Simulation summary

When zirconium oxide (P4₂/nmc) is calculated with rigid-ion Morse (force field) (remark: doubtful), the volume is 11 Å³ per atom. In experiments on ZrO2 (P42/nmc), the volume is 11.16 Å³/atom (diffraction).
When F3 I1 K4 (Pm3̄m) is calculated with DFT (PBE), the volume is 30 Å³ per atom.
When Na1 Se2 Ti1 (R3̄m) is calculated with DFT (PBE), the volume is 22 Å³ per atom.
When TaHfC2 (P4/mmm) is calculated with DFT (PBE), the volume is 12 Å³ per atom.
We ran DFT (PBEsol) on D022 TiAl3 (I4/mmm) and found that its volume is 16 Å³ per atom.
When graphite (carbon) (P6₃/mmc) is calculated with DFT-LDA, the volume is 8 Å³ per atom. Measurements on C (P63/mmc) find a volume of 8.82 Å³/atom (diffraction).
When CdHgS2 (R3m) is calculated with Stillinger-Weber (force field), the volume is 25 Å³ per atom.
We ran rev-vdW-DF2 on Al1 Ga1 N2 (R3m) (-0.8% biaxial strain in the (0001) plane) and found that its volume is 11 Å³ per atom.
We ran PET-OMAD-S (machine-learned potential) on Li1 Na7 S4 (P4̄3m) and found that its volume is 22 Å³ per atom.
We ran DFT (PBEsol) on tetragonal lanthanum dicarbide and found that its volume is 16 Å³ per atom. As measured, it has a volume of 16.95 Å³/atom (diffraction).
We ran DFT (r2SCAN) on Si3 Sn1 (P4̄m2) (+0.75% biaxial strain in the (001) plane) and found that its volume is 24 Å³ per atom.
When Mo2 Nb1 W1 (P2/m) is calculated with DFT (PBEsol), the volume is 16 Å³ per atom.
When B1 barium selenide (at 3 GPa) is calculated with DFT-LDA, the volume is 32 Å³ per atom. Measurements on BaSe (Fm-3m) at ambient pressure find a volume of 35.94 Å³/atom (diffraction).
When Al2 As1 P1 (P4̄m2) is calculated with DFT (PBEsol), the volume is 22 Å³ per atom.
We ran DFT (r2SCAN) on InAlN2 (R3m) (+1.6% biaxial strain in the (0001) plane) and found that its volume is 13 Å³ per atom.
We ran DFT (PBEsol) on fluorite-type PtGa₂ (Fm3̄m) and found that its volume is 17 Å³ per atom. As measured, PtGa2 (Fm-3m) has a volume of 17.21 Å³/atom (diffraction).
When Br1 K1 O3 (R3m) (+1.2% biaxial strain in the (0001) plane) is calculated with vdW-DF-cx, the volume is 17 Å³ per atom. Experiment gives unstrained Br1 K1 O3 (R3m) a volume of 16.95 Å³/atom (diffraction).
When cubic cadmium(II) fluoride (+0.8% biaxial strain in the (001) plane) is calculated with PET-OMat-S (machine-learned potential), the volume is 14 Å³ per atom. Measurements on unstrained CdF2 (Fm-3m) find a volume of 13.03 Å³/atom (diffraction).
We ran DFT (r2SCAN) on NaCl-type cuprous bromide and found that its volume is 19 Å³ per atom. Experiment gives CuBr (F-43m) a volume of 23.09 Å³/atom (diffraction).
We ran DFT (PBEsol) on CsCl-type ScRu and found that its volume is 16 Å³ per atom. Experiment gives ScRu (Pm-3m) a volume of 16.43 Å³/atom (diffraction).
When C1 N1 Na1 Se1 (R3m) is calculated with DFT (r2SCAN), the volume is 22 Å³ per atom.
We ran PBEsol+D3 on zinc blende ZnS (F4̄3m) (at 6 GPa) and found that its volume is 18 Å³ per atom. As measured, ZnS (F-43m) at ambient pressure has a volume of 19.84 Å³/atom (diffraction).
When Pd (Fm-3m) (at 20 GPa) is calculated with DFT-LDA, the volume is 13 Å³ per atom. Measurements on Pd (Fm-3m) at ambient pressure find a volume of 14.75 Å³/atom (diffraction).
When rock salt lutetium monosulfide (Fm3̄m) (-0.75% biaxial strain in the (001) plane) is calculated with DFT (PBE), the volume is 19 Å³ per atom. Measurements on unstrained LuS (Fm-3m) find a volume of 19.12 Å³/atom (diffraction).
We ran DFT (r2SCAN) on C1 N2 Nb1 Ti2 (P3m1) and found that its volume is 10 Å³ per atom.
When Ge1 Si3 (P4̄m2) is calculated with PET-OMAD-S (machine-learned potential), the volume is 21 Å³ per atom.
We ran DFT (PBE) on Ag1 Al3 (I4/mmm) and found that its volume is 17 Å³ per atom.
When boron nitride (P6̄m2) is calculated with r2SCAN+rVV10, the volume is 9 Å³ per atom. Experimentally, BN (F-43m) has a volume of 5.91 Å³/atom (diffraction).
When cubic Laves phase SrRh₂ is calculated with DFT (r2SCAN), the volume is 19 Å³ per atom.
When TiTaNbC3 (I4mm) is calculated with PET-OMAD-S (machine-learned potential), the volume is 11 Å³ per atom.
When Al2GaP2As (I-4m2) is calculated with PET-OMAD-S (machine-learned potential), the volume is 21 Å³ per atom.
We ran SCAN on Ca2TeSe (P4/mmm) and found that its volume is 30 Å³ per atom.